PBEsol run on CaPbF4 (R-3m, No. 166), +2% biaxial strain in the (0001) plane finished: volume = 15 A^3/atom
GFN1-xTB (tight binding) run on AlB3N4 (Pmm2, No. 25), at 2 GPa finished: volume = 10 A^3/atom
r²SCAN+rVV10 run on cubic VO finished: volume = 9 A^3/atom; vs experiment: volume 8.57 Å³/atom (diffraction)
PBE run on CrTiHfN3 (P3m1), +2% biaxial strain in the (0001) plane finished: volume = 10 A^3/atom
CHGNet 0.3.0 (machine-learned potential) run on PtNi2Al3 (Fmm2, No. 42), -1.2% uniaxial strain along [100] finished: volume = 14 A^3/atom
AM05 run on δ-Pd2Al3 finished: volume = 16 A^3/atom
PBE run on ordered TiTa0.5Nb0.5SiGe (Pmm2, No. 25) finished: volume = 16 A^3/atom
PBEsol run on double perovskite Ba2CaWO6 (Fm-3m, No. 225), -1.6% biaxial strain in the (001) plane finished: volume = 14 A^3/atom; vs experiment: unstrained Ba2CaWO6 (I4/m): volume 14.81 Å³/atom (diffraction)
rev-vdW-DF2 run on ordered W0.25Mo0.75Te2 (Imm2, No. 44), +1% uniaxial strain along [001] finished: volume = 26 A^3/atom
PET-OMat-S (machine-learned potential) run on Ni3B (Pnma, No. 62), at 12 GPa finished: volume = 9 A^3/atom; vs experiment: Ni3B (Pnma) at ambient pressure: volume 9.48 Å³/atom (293 K, diffraction)
LDA run on Sn2OF2 (C2/m, No. 12), +0.5% biaxial strain in the (001) plane finished: volume = 17 A^3/atom; vs experiment: unstrained Sn2OF2 (C2/m): volume 18.87 Å³/atom (diffraction)
PBEsol run on ordered In0.5Sc0.5N (P3m1, No. 156) finished: volume = 15 A^3/atom
PBE run on MgScYO4 (Aem2, No. 39), at 12 GPa finished: volume = 11 A^3/atom
SevenNet-l3i5 (machine-learned potential) run on sapphire (Al2O3) finished: volume = 9 A^3/atom; vs experiment: volume 8.47 Å³/atom (diffraction)
MACE-MPA-0 (machine-learned potential) run on Ag2CuAl (P4/mmm), at 8 GPa finished: volume = 15 A^3/atom
PBEsol run on cubic perovskite LaAlO3 finished: volume = 11 A^3/atom; vs experiment: volume 11.08 Å³/atom (diffraction)
MACE-MPA-0 (machine-learned potential) run on ordered Mg0.25Zn0.75O (I-42m, No. 121) finished: volume = 12 A^3/atom
PBEsol+D3(BJ) run on Sn3N4 (P63/m), at 20 GPa finished: volume = 15 A^3/atom
r2SCAN run on rocksalt SnSe, +0.8% biaxial strain in the (001) plane finished: volume = 28 A^3/atom; vs experiment: unstrained SnSe (Fm-3m): volume 27.27 Å³/atom (diffraction)
optB88-vdW run on MnPS3 (C2/m, No. 12), +2.4% biaxial strain in the (001) plane finished: volume = 21 A^3/atom
PBE run on LaZn2AlAs (P4/nmm, No. 129) finished: volume = 21 A^3/atom
PET-MAD-S 1.6 (machine-learned potential) run on LiTlIn2C2 (P-6m2, No. 187) finished: volume = 18 A^3/atom
SevenNet-l3i5+D3(BJ) (machine-learned potential) run on RbH8GaN4 (P4/n, No. 85) finished: volume = 10 A^3/atom
PBE run on Sn2CSi5 (Cm, No. 8) finished: volume = 21 A^3/atom
r2SCAN run on CdInAlO4 (R3m, No. 160) finished: volume = 12 A^3/atom
CHGNet 0.3.0 (machine-learned potential) run on K2AgFeF6 (Fm-3m, No. 225), +2% uniaxial strain along [111] (remark: not the ground state) finished: volume = 17 A^3/atom
rev-vdW-DF2 run on Sc2O3 (R-3c, No. 167), -2% uniaxial strain along [1-100] finished: volume = 12 A^3/atom; vs experiment: unstrained Sc2O3 (Ia-3): volume 11.92 Å³/atom (diffraction)
PBEsol run on W3Ta3PtAg (Pmmm, No. 47), -0.75% biaxial strain in the (001) plane finished: volume = 16 A^3/atom
SevenNet-l3i5 (machine-learned potential) run on TiMo3N4 (P2/m), +1.6% biaxial strain in the (001) plane finished: volume = 10 A^3/atom
GFN1-xTB (tight binding) run on InGa5P3As3 (P3m1, No. 156), at 4.5 GPa finished: volume = 22 A^3/atom
PBEsol run on TiSnS4 (Pc, No. 7), +1.2% biaxial strain in the (001) plane finished: volume = 19 A^3/atom
PBE+D3(BJ) run on CdSn3Mg2O6 (P4mm, No. 99) finished: volume = 16 A^3/atom